Computed values

Ga$_{4}$Ta$_{3}$V (Cm, #8)
functional: DFT-HSE06
near-Fermi-level density of states (DOS, window half-width ≈ 0.4 eV): 0.258 states/eV per atom

Rh$_{5}$Zr (P2/m, #10)
functional: DFT-PBEsol
near-Fermi-level density of states (DOS, window half-width ≈ 0.4 eV): 1.089 states/eV per atom

MoW2Ru3Ni6 (C2/m)
functional: DFT-HSE06
near-Fermi-level density of states (DOS, window half-width ≈ 0.4 eV): 0.503 states/eV per atom
WRuNi$_{2}$–MoRuNi$_{2}$ mixing energy (P4/mmm endmembers as reference): -1.496 meV atom⁻¹

Ni$_{2}$P$_{2}$Sm (Fmmm, #69)
functional: DFT-r2SCAN
near-Fermi-level density of states (DOS, window half-width ≈ 0.4 eV): 0.887 states/eV per atom
max. atomic spin moment m$_{s}$: 5.224 μ_B

CoIr$_{4}$ (I4/m, #87)
functional: DFT-HSE06
near-Fermi-level density of states (DOS, window half-width ≈ 0.4 eV): 0.537 states/eV per atom
degree of spin polarisation around E$_{F}$: -0.78 %
max. atomic spin moment m$_{s}$: 2.353 μ_B

La$_{4}$Zn (I4/mmm, #139)
functional: vdW-DF3-opt1
near-Fermi-level density of states (DOS, window half-width ≈ 0.4 eV): 1.295 states/eV per atom

bcc lithium
functional: AM05
near-Fermi-level density of states (DOS, window half-width ≈ 0.4 eV): 0.487 states/eV per atom

CN$_{5}$Nb$_{6}$ (P$\bar{6}$m2, #187)
functional: DFT-HSE06
near-Fermi-level density of states (DOS, window half-width ≈ 0.4 eV): 0.216 states/eV per atom

Ag$_{2}$AuMg$_{3}$Pd$_{6}$ (C2/m, #12), +1.6% biaxial strain in the (001) plane
functional: DFT-HSE06
near-Fermi-level density of states (DOS, window half-width ≈ 0.4 eV): 0.214 states/eV per atom
strain energy E$_{s}$: 5.675 meV atom⁻¹
avg. in-plane stress (+ = tension): 3.412 GPa

Ti3AlC (Pm-3m)
functional: DFT-PBEsol
near-Fermi-level density of states (DOS, window half-width ≈ 0.4 eV): 0.654 states/eV per atom
VRH shear modulus G: 108.6 GPa
Hill-averaged Young's modulus: 266.7 GPa
single-crystal elastic constant C11: 347.7 GPa
single-crystal elastic constant C12: 71.67 GPa
single-crystal elastic constant C44: 92.39 GPa
experiment: shear modulus 83.4 GPa (powder), Young's modulus 208.9 GPa (powder)

PbSb$_{4}$SnZn$_{2}$ (I$\bar{4}$, #82)
functional: DFT-PBEsol
near-Fermi-level density of states (DOS, window half-width ≈ 0.4 eV): 0.143 states/eV per atom
max. Γ phonon freq. (computed cell): 201.2 1/cm
ZnSnSb$_{2}$–ZnPbSb$_{2}$ mixing energy (I$\bar{4}$2d endmembers as reference): 0.711 meV atom⁻¹

Ta6Cr2MoCo3 (Immm)
functional: DFT-r2SCAN
near-Fermi-level density of states (DOS, window half-width ≈ 0.4 eV): 0.553 states/eV per atom
degree of spin polarisation around E$_{F}$: 43.50 %
max. atomic spin moment m$_{s}$: 1.415 μ_B

Y3LuCo4 (Cm)
functional: DFT-r2SCAN
near-Fermi-level density of states (DOS, window half-width ≈ 0.4 eV): 1.036 states/eV per atom
max. Γ phonon freq. (computed cell): 281.2 1/cm
YCo–LuCo mixing energy (Cmcm endmembers as reference): 3.013 meV atom⁻¹

ZrTa2Rh9 (P-3m1)
functional: r2SCAN+rVV10
near-Fermi-level density of states (DOS, window half-width ≈ 0.4 eV): 0.618 states/eV per atom

AlIn3Te4 (Pm-3m)
functional: DFT-HSE06
near-Fermi-level density of states (DOS, window half-width ≈ 0.4 eV): 0.394 states/eV per atom
max. Γ phonon freq. (computed cell): 124.5 1/cm
InTe–AlTe mixing energy (Fm$\bar{3}$m endmembers as reference): 31.18 meV atom⁻¹

Ag$_{2}$CuIr$_{3}$Sc$_{6}$ (Immm, #71)
functional: DFT-HSE06
near-Fermi-level density of states (DOS, window half-width ≈ 0.4 eV): 0.466 states/eV per atom
Sc$_{2}$IrCu–Sc$_{2}$IrAg mixing energy (Fm$\bar{3}$m endmembers as reference): 0.502 meV atom⁻¹

Al$_{3}$Cu$_{3}$Hf$_{3}$Ir$_{2}$Ni (Imm2, #44)
functional: DFT-HSE06
near-Fermi-level density of states (DOS, window half-width ≈ 0.4 eV): 0.411 states/eV per atom
HfIrCuAl–HfNiCuAl mixing energy (F$\bar{4}$3m endmembers as reference): 2.528 meV atom⁻¹

TiMoN (P4/nmm)
functional: r2SCAN+D3(BJ)
near-Fermi-level density of states (DOS, window half-width ≈ 0.4 eV): 0.520 states/eV per atom

Ir6Zn3Al2Ga (Immm), +3.6% shear strain between [001] and [010]
functional: DFT-HSE06
near-Fermi-level density of states (DOS, window half-width ≈ 0.4 eV): 0.194 states/eV per atom
strain energy E$_{s}$: 7.535 meV atom⁻¹
stress in shear: 4.938 GPa

AsBGaSb (P3m1, #156)
functional: r2SCAN+D4
remark: doubtful
near-Fermi-level density of states (DOS, window half-width ≈ 0.4 eV): 0.105 states/eV per atom

Ca4Co (Pm-3m)
functional: DFT-HSE06
near-Fermi-level density of states (DOS, window half-width ≈ 0.4 eV): 0.564 states/eV per atom

Sc$_{6}$SiSn$_{2}$Te$_{3}$ (C2/m, #12)
functional: vdW-DF3-opt2
near-Fermi-level density of states (DOS, window half-width ≈ 0.4 eV): 0.316 states/eV per atom

Ni$_{2}$V (Cmcm, #63)
functional: DFT (LDA)
near-Fermi-level density of states (DOS, window half-width ≈ 0.4 eV): 1.010 states/eV per atom
degree of spin polarisation around E$_{F}$: -0.42 %
max. atomic spin moment m$_{s}$: 0.134 μ_B

As$_{2}$BePPb$_{2}$SbZn (P1, #1)
functional: r2SCAN+SOC
near-Fermi-level density of states (DOS, window half-width ≈ 0.4 eV): 0.099 states/eV per atom

Ta6C5 (C2/m)
functional: DFT-PBEsol
near-Fermi-level density of states (DOS, window half-width ≈ 0.4 eV): 0.315 states/eV per atom

Al$_{2}$NiRu$_{2}$ (I4mm, #107)
functional: DFT-PBEsol
near-Fermi-level density of states (DOS, window half-width ≈ 0.4 eV): 1.087 states/eV per atom

LaOs$_{2}$Si$_{2}$ (I4/mmm, #139)
functional: DFT (LDA)
near-Fermi-level density of states (DOS, window half-width ≈ 0.4 eV): 0.530 states/eV per atom

Pt$_{5}$S$_{3}$Se$_{5}$Te$_{2}$ (P3m1, #156), at 6 GPa
functional: BEEF-vdW
near-Fermi-level density of states (DOS, window half-width ≈ 0.4 eV): 0.302 states/eV per atom

HfTe$_{6}$TiZr (R3, #146)
functional: r2SCAN+D3(BJ)
near-Fermi-level density of states (DOS, window half-width ≈ 0.4 eV): 0.385 states/eV per atom
max. Γ phonon freq. (computed cell): 227.2 1/cm

N$_{2}$TiZr (P$\bar{6}$, #174)
functional: WC
near-Fermi-level density of states (DOS, window half-width ≈ 0.4 eV): 0.590 states/eV per atom

Ti2Cu (Fmmm)
functional: DFT-PBEsol
near-Fermi-level density of states (DOS, window half-width ≈ 0.4 eV): 0.767 states/eV per atom
max. Γ phonon freq. (computed cell): 293.5 1/cm

AgAl$_{3}$Fe$_{2}$ (P4/mmm, #123)
functional: DFT-r2SCAN
near-Fermi-level density of states (DOS, window half-width ≈ 0.4 eV): 0.665 states/eV per atom
degree of spin polarisation around E$_{F}$: -57.47 %
max. atomic spin moment m$_{s}$: 0.586 μ_B